Calculated properties

r2SCAN meta-GGA gives FeNi2Ir3 (C2/m, No. 12) a volume of 12.9 Å³/atom.

r2SCAN+rVV10 gives C2H6BF4N5 (P-1, No. 2) a volume of 8.9 Å³/atom.

r2SCAN meta-GGA gives LiZnGe (P-6m2, No. 187) a volume of 16.1 Å³/atom. Experiment gives LiZnGe (P-6m2) a volume of 16.49 Å³/atom (diffraction).

r2SCAN meta-GGA predicts that YNi5Zn7 (Imm2, No. 44) has a volume of 13.4 Å³/atom.

r2SCAN+U predicts that Ba4La4Cu4O9(BO3)3 (Pmm2) has a volume of 14.4 Å³/atom.

r2SCAN+rVV10 predicts that RbTlSe5 (Cm, No. 8) has a volume of 28.9 Å³/atom.

r2SCAN+rVV10 gives RbAgScBr5 (C2/c, No. 15) a volume of 31.9 Å³/atom.

r2SCAN meta-GGA gives ordered Ba2.5Sr1.5Au (Ibam, No. 72) a volume of 53.3 Å³/atom.

r2SCAN meta-GGA predicts that SrMg3Ag9 (C2/m, No. 12) has a volume of 19.6 Å³/atom.

r2SCAN meta-GGA predicts that V3C (Pmmn, No. 59) has a volume of 11.5 Å³/atom.

r2SCAN+rVV10 gives Hg2InF8 (C2/m, No. 12) a volume of 14.7 Å³/atom.

r2SCAN meta-GGA predicts that LuVO4 (Cmcm) has a volume of 14.3 Å³/atom. Experiment gives LuVO4 (I41/amd) a volume of 12.80 Å³/atom (298 K, diffraction).

r2SCAN+U gives Mn3OF5 (C2/m) a volume of 12.3 Å³/atom.

r2SCAN meta-GGA gives Y6PtZn5 (Cmmm) a volume of 22.3 Å³/atom.

r2SCAN meta-GGA gives K3RuH7 (Fmm2, No. 42) a volume of 13.6 Å³/atom.

r2SCAN meta-GGA gives BaCoCm2S5 (I4/mcm, No. 140) a volume of 22.6 Å³/atom.

r2SCAN meta-GGA predicts that CaCu2In3 (Cmcm, No. 63) has a volume of 21.3 Å³/atom.

r2SCAN meta-GGA gives TiTa6Ru5 (Cmmm, No. 65) a volume of 15.8 Å³/atom.

r2SCAN meta-GGA gives Mg2Sb (P4/nmm, No. 129) a volume of 23.9 Å³/atom.

r2SCAN meta-GGA gives Cs3IO5 (Cmcm, No. 63) a volume of 22.1 Å³/atom.

r2SCAN meta-GGA predicts that Ag2CrTi2S6 (C2/m, No. 12) has a volume of 19.2 Å³/atom.

r2SCAN+rVV10 predicts that Tl6PbBr8 (R-3, No. 148) has a volume of 35.1 Å³/atom.

r2SCAN+rVV10 predicts that Sc2S3 (R-3m) has a volume of 22.5 Å³/atom.

r2SCAN+rVV10 gives Rb2HgCl2F2 (I4/mmm, No. 139) a volume of 24.2 Å³/atom.

r2SCAN meta-GGA gives YPdAu4 (R3m) a volume of 18.9 Å³/atom.

r2SCAN meta-GGA gives Mg6Zn5Sn (Immm, No. 71) a volume of 18.4 Å³/atom.

r2SCAN+rVV10 gives Na4Sc3UTe8 (R-3m, No. 166) a volume of 29.6 Å³/atom.

r2SCAN meta-GGA predicts that Rh2WGa (P4/mmm, No. 123) has a volume of 14.0 Å³/atom.

r2SCAN+rVV10 predicts that MnTe (P21/m, No. 11) has a volume of 27.6 Å³/atom. In experiments on MnTe (P63/mmc), the volume is 25.20 Å³/atom (diffraction).

r2SCAN meta-GGA gives MnPd4Sn (C2/m, No. 12) a volume of 15.7 Å³/atom.

r2SCAN+rVV10 predicts that PbThI6 (P-31c) has a volume of 44.4 Å³/atom.

r2SCAN meta-GGA gives CuGa2SeS3 (P1, No. 1) a volume of 21.2 Å³/atom.